Calculated properties

| Formula | Symmetry | System | Method | Remark | Result | observed |
|---|---|---|---|---|---|---|
| Cu3Au-type PtCu3 | - | - | DFT-PBEsol | - | electronic DOS in a window of about ±0.2 eV centered on the Fermi energy 0.488 states/eV per atom; average vF 5.543 10⁵ m/s | - |
| GeSb2S4 | R3m | -1.6% biaxial strain in the (0001) plane | rev-vdW-DF2 | - | unit-cell edge length a 3.801 Å; lattice constant c 38.43 Å; calculated density 4.605 g/cm3; average nearest-neighbor distance 2.647 Å; min. S–1NN distance 2.508 Å; longest S bond length in the first coordination shell 2.900 Å | - |
| SrBaO4 | C2 | on the lattice of SrCaO4 | RS-DDH | - | theoretical min. direct gap 5.641 eV | - |
| CrCu3 | I4/mmm | - | DFT-PBEsol | - | Hill Young's modulus EH 177.0 GPa; maximum zone-centre vibrational frequency of the computational cell 273.3 cm⁻¹; Poisson's ratio (Voigt–Reuss–Hill average) 0.305; longitudinal sound velocity vl (polycrystalline) 5.360 km/s; isotropic aggregate VS 2.840 km/s; Debye temperature from elastic constants 413.1 K | - |
| Sc4MoIr3 | I4/mmm | - | PET-OMat-S (machine-learned potential) | - | min. optical phonon freq. at Γ (imag. as negative) 99.22 cm⁻¹ | - |
| Pd4Cu3Sn2 | C2/m | -2% biaxial strain in the (100) plane | HISS | - | electronic DOS in a window of about ±0.2 eV centered on the Fermi energy 0.202 states/eV per atom; strain energy 10.12 meV/atom; direction-averaged in-plane stress σip (positive for tension) -5.439 GPa | - |
| MgMnZn2N | P4/mmm | on the lattice of MgMnNi2N | DFT-HSE06 | - | electronic DOS in a window of about ±0.2 eV centered on the Fermi energy 0.151 states/eV per atom; spin polarization near the Fermi level -26.10 %; maximum local spin moment 2.979 Bohr magnetons | - |
| CsCNS | Pbcm | - | DFT-r2SCAN | - | average volume per atom 26.9 Å3/atom | CsCNS (Pnma): volume = 26.31 Å³/atom (diffraction) |
| Ta2NbSiC4 | P3m1 | - | DFT-r2SCAN | - | elastic stiffness constant C33 334.3 GPa; elastic stiffness constant C44 64.44 GPa; Poisson's ratio (Voigt–Reuss–Hill average) 0.322; longitudinal sound velocity vl (polycrystalline) 6.241 km/s; isotropic aggregate VS 3.195 km/s; Debye temperature from elastic constants 451.7 K | - |
| Co2BiO6 | P-31m | - | DFT (LDA) | - | electronic DOS in a window of about ±0.2 eV centered on the Fermi energy 0.666 states/eV per atom; spin polarization near the Fermi level -47.55 %; maximum local spin moment 0.504 Bohr magnetons | - |
| Y2Al3 | Cmcm | on the lattice of Y2Ga3 | PET-OMat-S (machine-learned potential) | - | VRH shear modulus G 38.61 GPa; Hill Young's modulus EH 98.41 GPa; Poisson's ratio (Voigt–Reuss–Hill average) 0.274; longitudinal sound velocity vl (polycrystalline) 5.697 km/s; isotropic aggregate VS 3.177 km/s; Debye temperature from elastic constants 373.2 K | - |
| Mn2Fe5Pd | P4mm | - | DFT-HSE06 | doubtful: it includes the strain energy of another functional's geometry | formation energy 0.24 eV atom⁻¹ | - |